First-principles data

crystal & symmetry & case & theory & remark & result & experimental value \\
\hline
Al4As3P & P-43m & - & DFT (PBE) & doubtful: it includes the strain energy of another functional's geometry & formation energy -0.52 eV per atom & - \\
CoAgAl$_2$ & - & film with its surfaces parallel to the (110) planes, ≈8-Å-thick layer with the outermost Al substituted by Sn, indices in the ordered crystal's lattice basis & DFT (PBE) & doubtful & density of electronic states g(E) within roughly 0.2 eV on either side of the Fermi level 0.464 states/eV per atom & - \\
Ti2Ag & I4/mmm & (001) surface, 12.1 Å film & DFT (PBEsol) & - & density of electronic states g(E) within roughly 0.2 eV on either side of the Fermi level 1.709 states/eV per atom & - \\
orthorhombic SiS$_2$ & - & - & DFT (LDA) & doubtful: it includes the strain energy of another functional's geometry & formation energy -0.72 eV per atom & formation enthalpy = -250 kJ/mol (298 K, thermochemical tables) \\
InTe & I4/mcm & Br substituting for Te, under +1% of biaxial strain in the (001) plane, 1 in 16 & PET-OMAD-S (machine-learned potential) & - & energy of substitution -0.51 eV & - \\
tetragonal ReNCl$_4$ & I4, No. 79 & Mo replacing Re (MoRe), on 1 of 4 sublattice sites & r²SCAN+rVV10 & doubtful: it includes the strain energy of another functional's geometry & energy of substitution 0.05 eV & - \\
rhombohedral ordered Mg$_{0.4}$Zn$_{0.6}$O & R$\bar{3}$m, No. 166 & - & DFT (PBE) & - & length of lattice vector a 3.043 angstrom; lattice parameter c 37.26 angstrom & - \\
orthorhombic In$_5$NP$_3$As & Imm2, No. 44 & (010) surface plane, thickness t = 6.1 Å & DFT (r2SCAN) & - & mean NN distance 2.433 angstrom; slab thickness between the outermost nuclei 4.836 angstrom; minimum nearest-neighbour distance 2.165 angstrom & - \\